First-principles data

compound, symmetry, functional, average volume per atom [Å3/atom], observed
ZrSiSe, "P4/nmm, tetragonal", DFT-PBEsol, 18.0, volume 18.30 Å³/atom (diffraction)